Simulation summary

PBE run on rhombohedral ordered Mg₀.₆Cd₀.₄O in R-3m, rhombohedral finished: cell volume per atom = 11.2 Å³/atom
PET-OMat-S (machine-learned potential) run on PtNiSi2 in Pmc21 finished: cell volume per atom = 13.7 Å³/atom
PBEsol run on MgGeO3 in C2/m finished: cell volume per atom = 10.9 Å³/atom; vs observed: MgGeO3 (C2/c): volume 10.88 Å³/atom (293 K, diffraction)
SevenNet-l3i5+D3(BJ) (machine-learned potential) run on tetragonal Y₂ScInF₁₂ in I-42m, tetragonal finished: cell volume per atom = 19.3 Å³/atom
SevenNet-0 (machine-learned potential) run on IrCoGeSi in P21 finished: cell volume per atom = 13.8 Å³/atom
PBEsol run on orthorhombic MgZnGeS₄ in Imma, orthorhombic finished: cell volume per atom = 19.3 Å³/atom
r2SCAN+D3(BJ)-ATM run on tetragonal ZrTaC₂ in P4/mmm, tetragonal finished: cell volume per atom = 11.9 Å³/atom
MACE-MPA-0 (machine-learned potential) run on corundum-type In₂O₃ in R-3c, rhombohedral finished: cell volume per atom = 13.2 Å³/atom; vs observed: volume 12.61 Å³/atom (diffraction)
PBEsol run on LiAgGa2S4 in Fmm2 finished: cell volume per atom = 20.5 Å³/atom
rigid-ion Morse (force field) run on trigonal ordered Si₀.₂₅Ge₀.₇₅O₂ in P3m1, trigonal finished: cell volume per atom = 19.8 Å³/atom
r2SCAN run on trigonal ordered In₀.₅Ga₀.₅Sb in P3m1, trigonal finished: cell volume per atom = 32.0 Å³/atom
PBE run on cubic PdTe₂ in Pa-3, cubic finished: cell volume per atom = 24.9 Å³/atom; vs observed: PdTe2 (P-3m1): volume 23.90 Å³/atom (113 K, diffraction)